Simulation summary

NiMo2Si2 in C2/m, +2% uniaxial strain along [001] | r2SCAN meta-GGA | a-axis lattice constant: 9.813 angstrom | b: 3.459 angstrom | unit-cell edge length c: 9.066 angstrom | density: 7.645 g/cm³ | ⟨d_NN⟩: 2.308 angstrom | shortest center-to-vertex distance in the Si coordination polyhedron: 2.151 angstrom
NaLi2MoO4 in P-42c | DFT (PBEsol) | maximum site-projected spin moment: 0.660 μ_B | median energy of optical transitions: 6.253 eV | E − E(I-42m ordering): 20.88 meV atom⁻¹
ordered Ta0.5Nb0.5Zn3 in P4/mmm | DFT (PBEsol) | bulk modulus B: 144 GPa
C6H14N2 in P21/c, (001) plane strained biaxially by +1.5% | TM | theoretical band gap: 4.42 eV
W2ZrS2Se4 in P3m1 | r2SCAN meta-GGA | near-Fermi-level density of states (DOS, window half-width ≈ 0.2 eV): 0.121 states/eV per atom
Os3O6Br5Cl in Fmm2, uniaxial strain ε = +1% along [100] | r2SCAN+D3(BJ) | near-Fermi-level density of states (DOS, window half-width ≈ 0.4 eV): 0.662 states/eV per atom | strain energy: 0.774 meV atom⁻¹ | uniaxial normal stress (compression negative): 1.267 GPa
As2S2Se in Pnnm | HSE06 hybrid DFT (remark: doubtful: it includes the strain energy of another functional's geometry) | heat of formation: 0.06 eV per atom
La2Pt2Pd4B in I4/mmm, ε_biax = +2% in the (001) plane, all other strains zero | r2SCAN meta-GGA | near-Fermi-level density of states (DOS, window half-width ≈ 0.2 eV): 0.443 states/eV per atom | strain energy: 12.21 meV atom⁻¹ | average in-plane normal stress (+ tensile, − compressive): 5.277 GPa
SnInScTe4, sheet | HSEsol | theoretical band gap: 0.21 eV
MnPd4Pt in C2/m, (001) plane strained biaxially by +3% | DFT (PBEsol) | longest Pt bond length in the first coordination shell: 2.830 angstrom | out-of-plane strain ε_⊥ for the (001) orientation: -2.420 %
Mg3S2Te in Immm | r2SCAN-L | theoretical band gap: 1.35 eV
Zr2TiSn2Se10 in P3m1, uniaxial strain ε = -2.4% along [1-100] | HSE06+D3 | average transverse strain: 0.515 %
KGaSe2 in I-42d | r2SCAN meta-GGA | cell volume per atom: 28.8 Å^3/atom
Fe4PtCo3 in C2/m | PBEsol+DMFT | maximum dynamically screened moment of a d shell in the paramagnetic state: 1.956 μ_B | largest instantaneous d-shell magnetic moment: 2.462 μ_B | quasiparticle mass renormalization: 3.525
SiCl2F3I in Cmce | GW (G₀W₀@PBEsol) | theoretical minimum vertical band gap: 5.153 eV
Li3TaO4 in I-43m | GW (G₀W₀@r2SCAN) | theoretical band gap: 6.98 eV; vs measured: Li3TaO4 (alloy, Fm-3m): band gap = 4.65 eV
PtAgF6 in R-3 | DFT (PBEsol) | near-Fermi-level density of states (DOS, window half-width ≈ 0.2 eV): 0.976 states/eV per atom
Sr2Bi2O7 in C2/m | r2SCAN meta-GGA | polycrystalline shear modulus in the Voigt-Reuss-Hill approximation: 17.63 GPa | Young's modulus (Voigt–Reuss–Hill average): 48.70 GPa | polycrystalline Poisson's ratio ν (Hill average): 0.381 | longitudinal sound velocity v_l (polycrystalline): 4.100 km s⁻¹ | transverse sound velocity v_t of the polycrystalline aggregate: 1.799 km s⁻¹
ZrHf2N in P4/nmm | HSE12s | near-Fermi-level density of states (DOS, window half-width ≈ 0.2 eV): 0.433 states/eV per atom
V2MoS2Se4 in P3m1 | PBEsol+SOC | magnetization M: 0.19 Bohr magnetons per atom
BaMgAl3 in I-4m2 | DFT (PBEsol) | near-Fermi-level density of states (DOS, window half-width ≈ 0.2 eV): 0.355 states/eV per atom | polycrystalline shear modulus in the Voigt-Reuss-Hill approximation: 34.51 GPa | Young's modulus (Voigt–Reuss–Hill average): 83.70 GPa | c11: 80.48 GPa | c12: 29.33 GPa | c13: 32.70 GPa
ZrNiSi2 in Pmn21 | optB86b-vdW | near-Fermi-level density of states (DOS, window half-width ≈ 0.2 eV): 0.298 states/eV per atom
Ge3Se2S in Amm2, ε_biax = +1.6% in the (001) plane, all other strains zero | vdW-DF-C09 | near-Fermi-level density of states (DOS, window half-width ≈ 0.2 eV): 0.067 states/eV per atom
Co3Zn4 in R-3m | r2SCAN+rVV10 | spin polarization ratio near the Fermi energy: -52.80 % | maximum site-projected spin moment: 2.053 μ_B